We ran HSE06 on La6GdSe8 (No. 225) (-3.6% biaxial strain parallel to (001)) and found that its mean atomic volume is 27.7 Å³ per atom.
When Ba3CaCo2O8 (No. 164) is calculated with HSE06 (remark: not the ground state; doubtful: it includes the strain energy of another functional's geometry), the formation energy from the elements is -2.18 eV atom⁻¹.
We ran HSE06+D3(BJ) on ruthenium tetroxide (RuO4) (No. 15) and found that its computed band gap Eg is 3.50 eV.
When Zn5In2O8 (No. 119) is calculated with SevenNet-0 (machine-learned potential) (remark: without LO-TO splitting), the highest optical phonon frequency at Γ is 559 1/cm.
We ran MACE-MPA-0 (machine-learned potential) on Ca5Ir3S12 (No. 189) (-0.8% uniaxial strain parallel to [1-100]) and found that its strain energy is 0.188 meV per atom and its stress along the uniaxial loading direction (positive for tension) is -0.377 GPa.
We ran rev-vdW-DF2 on Al2SeSCl2 (No. 6) and found that its incompressibility is 26 GPa.
When CuCr5Se8 (No. 216) is calculated with WC, the magnetization M is 1.07 Bohr magnetons per atom.
We ran r2SCAN on GdCdAsO (No. 129) (-2.4% biaxial strain parallel to (001)) and found that its mean atomic volume is 18.8 Å³ per atom.
We ran PBEsol on B5AlN4P2 (No. 146) (-1% biaxial strain parallel to (0001)) and found that its computed band gap Eg is 2.07 eV.
We ran HSE06 on Ca2NbO3 (No. 12) (remark: doubtful: a missing or small moment may come from starting with too little spin, or none) and found that its computed band gap Eg is 0.00 eV.
We ran r2SCAN on tetragonal TiRh (+2% biaxial strain parallel to (001)) and found that its strain perpendicular to the (001) plane is -2.960 %.
When Ru2NiAl2 (No. 107) is calculated with PBEsol, the mean atomic volume is 12.7 Å³ per atom.
When Zr4Si2CN (No. 164) is calculated with HSE06, the c33 is 315.6 GPa, the c44 is 136.4 GPa, the ν_VRH is 0.244, the longitudinal sound velocity vl (polycrystalline) is 7.272 km/s, the polycrystalline transverse sound velocity is 4.231 km/s and the elastic Debye temperature θD is 559.1 K.
We ran r2SCAN on Ba3SrTa2O9 (P63/m) (+0.8% biaxial strain in the (0001) plane) (remark: doubtful) and found that its harmonic mean of the directional hole effective masses is 4.586 m_e.
We ran r2SCAN on AuSn (P6/mmm) (remark: doubtful) and found that its mean density of states in a window of roughly ±0.2 eV centred on EF is 0.465 states/eV per atom.
When Mg2HgZnS4 (Cm) is calculated with r2SCAN, the strong-absorption onset (α = 10 μm⁻¹) is 3.017 eV, the R at 589 nm is 19.35 %, the 589 nm refractive index is 2.558, the extinction coefficient k at 589 nm is 0.168, the 193 nm refractive index is 2.578 and the extinction coefficient k at 193 nm is 1.536.
When KBiSn2O6 (R3) is calculated with PBEsol, the mean atomic volume is 13.5 Å³ per atom.
When Ge2TiSiO8 (Pmmm) is calculated with PBEsol, the mean atomic volume is 9.4 Å³ per atom.
We ran WC on Sr2Ca2SiGe (No. 74) (biaxially strained by +3% in the (001) plane, cell otherwise fixed) and found that its harmonic mean of the directional hole effective masses is 0.452 m_e.
When Heusler MnCo2Si (Fm-3m) (+1.2% biaxial strain in the (001) plane) is calculated with PBEsol, the mass per unit volume is 7.686 g/cm3, the ⟨dNN⟩ is 2.416 Å, the d_min(Si–first shell) is 2.416 Å, the longest Si–neighbour distance in the first coordination sphere is 2.416 Å and the strain perpendicular to the (001) plane is -1.279 %.
Measurements on CF4 (C2/c) at ambient pressure find a volume of 13.28 Å³/atom (diffraction). We ran rVV10 on α-CF4 (C2/c) (at 1 GPa) and found that its mean atomic volume is 11.6 Å³ per atom.
We ran MACE-MPA-0 (machine-learned potential) on SnGe3S2Te2 (R-3m) and found that its lowest zone-centre optic mode frequency (negative when imaginary) is -67.32 1/cm.
Measurements on Al2TiO5 (Cmcm) at ambient pressure find a density of 3.68 g/cm³. We ran r2SCAN on aluminum titanate (Al2TiO5) (No. 58) (5 GPa) and found that its cell length a is 7.731 Å, its length of lattice vector b is 8.114 Å, its lattice constant c is 5.779 Å, its mass per unit volume is 3.331 g/cm3, its ⟨dNN⟩ is 1.813 Å and its d_min(Ti–first shell) is 1.773 Å.
When Pb2HgO2Cl2 (No. 12) (-1.2% biaxial strain parallel to (010)) is calculated with rev-vdW-DF2, the strong-absorption onset (α = 10 μm⁻¹) is 3.103 eV, the R at 589 nm is 20.34 %, the 589 nm refractive index is 2.643, the extinction coefficient k at 589 nm is 0.003, the 193 nm refractive index is 2.258 and the extinction coefficient k at 193 nm is 1.652.
When SnV2S5Te (No. 156) (in the unit cell of SnMo2S5Te) is calculated with LDA, the magnetization M is 0.13 Bohr magnetons per atom.
When Ga3Al2N4P (R3m) (at 3 GPa) is calculated with PBEsol, the mean density of states in a window of roughly ±0.2 eV centred on EF is 0.086 states/eV per atom.
When AgGa5 (No. 140) is calculated with HSE06, the formation energy from the elements is 0.06 eV atom⁻¹.
We ran r2SCAN on stannite-type Cu2HgSiTe4 (2 GPa) and found that its computed min. direct gap is 0.407 eV.
We ran HSE06 on strontium trisulfide (SrS3) (No. 41) (+1.2% biaxial strain parallel to (001)) (remark: doubtful: two programs disagree under PBEsol) and found that its average electron effective mass is 0.80 m_e.
We ran PBEsol on MgIn2 (No. 139) (+3% uniaxial strain parallel to [110]) and found that its mean density of states in a window of roughly ±0.2 eV centred on EF is 0.440 states/eV per atom, its ⟨vF⟩ is 11.18 10⁵ m/s, its strain energy is 0.839 meV per atom and its stress along the uniaxial loading direction (positive for tension) is 0.708 GPa.
We ran HLE17 on PbIn2SnO6 (R-3) (remark: doubtful) and found that its harmonic mean of the directional hole effective masses is 1.650 m_e.
We ran MS-PBEl on Ag2MgSnS4 (No. 121) (remark: doubtful: it includes the strain energy of another functional's geometry) and found that its formation energy from the elements is -0.50 eV atom⁻¹.